Compound  Space group  Case  measured  Theory  Remark  Result
BaCu14O8  P3121  -  -  r2SCANh  -  ΔEf -0.71 eV per atom
SrGe3Si4  R-3m  gap: HSE06  -  r2SCAN, with independent particles  -  absorber thickness for OD = 3 at λ = 193 nm 44 nm; thin-film refractive index (n) at λ = 193 nm 0.99; thin-film extinction coefficient (k) at λ = 193 nm 2.55
GaGeSe  P-3m1  -  -  QSGW  -  smallest direct gap from quasiparticle self-consistent GW 1.59 eV
scheelite-type hafnium germanate  -  (001) slab  -  r2SCAN  -  surface energy σ 1.19 J/m2
FeVO3  R-3  -  -  r2SCAN+U  -  shear modulus 91 GPa; tensile modulus 240 GPa
Gd2Sn2O7  Fd-3m  -  -  HSE06, on the structure from r2SCAN  -  ε∞ 3.93
ZrSi (zirconium monosilicide)  F-43m  -  -  HSE06, on the structure from r2SCAN+rVV10  -  high-frequency dielectric constant (HSE06) 18.87
BaSr2Nb4O8Te  P21/m  -  -  r2SCAN  -  volume 16.1 Å^3/atom
TaP  P-6m2  -  -  r2SCAN  -  ΔEf -1.02 eV per atom
CuSbS2 (copper antimony disulphide)  C2/c  -  CuSbS2 (Pnma): volume 20.69 Å³/atom (diffraction)  r2SCAN+rVV10  -  volume 20.8 Å^3/atom
SrLu3AlSiO9  P21/c  -  -  r2SCAN  -  volume 13.4 Å^3/atom
Cs3NiO2(O2)  P-1  temperature: 300, mass of: Ni, mass: 235.0  -  Boltzmann equation in r2SCAN+U, with Ni's mass set to 235  without scattering by spins  κl,avg (300 K, BTE, r2SCAN+U, mass of one element modified) 1.15 W/m-K; phonon thermal conductivity κph in the best heat-conducting direction at 300 K with the mass of one atomic species altered (Boltzmann transport, r2SCAN with a Hubbard U correction) 2.20 W/m-K; lattice thermal conductivity along the least conductive direction at 300 K (BTE, r2SCAN+U, atomic mass of one element modified) 0.62 W/m-K; ratio of κph in the most conductive direction to that in the least conductive at 300 K with one element assigned a different mass (BTE, r2SCAN with Hubbard U) 3.56; mean lattice thermal conductivity κl at 300 K with all elements monoisotopic and one assigned a different mass (Boltzmann transport, r2SCAN with a Hubbard U) 1.24 W/m-K; lattice thermal conductivity along the a axis at 300 K from the Boltzmann transport equation using r²SCAN+U, with the mass of one element altered 2.20 W/m-K
Ge(TeO3)2  P21/c  -  -  HSE06  -  theoretical min. direct gap 5.39 eV
Pb2Cu3InO7  Pmmm  gap: HSE06  -  r2SCAN, with independent particles  -  absorber thickness for OD = 3 at λ = 193 nm 74 nm; thin-film refractive index (n) at λ = 193 nm 1.85; thin-film extinction coefficient (k) at λ = 193 nm 1.45
LuVIr2SbAs  P-4m2  -  -  HSE06  -  volume 18.9 Å^3/atom
Y2MgZrS6  P21/c  -  -  r2SCAN+rVV10  -  volume 21.0 Å^3/atom
Sc2HfAu6  I4/mmm  -  -  PBEsol  -  incompressibility 153 GPa
Sr2CaAlO4F  Fmmm  -  -  r2SCAN  -  lattice contribution to the thermal conductivity along a at 300 K (Boltzmann transport, r2SCAN functional) 2.31 W/m-K; lattice thermal cond. κ_latt ∥ b (T = 300 K, r2SCAN, Boltzmann eq.) 2.42 W/m-K; κL,c(300 K) from DFT (r2SCAN) + phonon BTE 2.38 W/m-K; Λ at κ_cum/κL = 0.5 (r2SCAN phonon BTE, 300 K) 8.6 nm; Tr(κL)/3 of the isotopically pure material at 300 K (BTE, r2SCAN functional) 2.37 W/m-K; fractional four-phonon contribution to the inverse lifetime of heat-carrying phonons at 300 K from Boltzmann transport theory at the r2SCAN level 17.1 %
MgAs2Te2Se2  Pnma  -  -  perturbation theory (r2SCAN)  -  high-frequency dielectric constant used as input to AMSET 13.1
Sb4Se3S3  P21/m  -  -  r2SCAN+rVV10  -  net magnetization 0.00 μ_B/atom
PdPb  P63/mmc  (11-20) slab  -  r2SCAN  -  WF 4.19 eV
Zn4Ga5Al3O16  R3m  -  -  HSE06, with r2SCAN's spin-orbit correction  -  theoretical energy gap of the photodiode's absorbing layer 4.12 eV
NaNbO3 (sodium metaniobate)  R3c  -  NaNbO3 (perovskite, Pbcm): static permittivity 350  r2SCAN  -  low-frequency dielectric constant 39.2
AgCu3O2  R-3m  (0001) surface  -  r2SCAN+U  -  ionisation energy 5.50 eV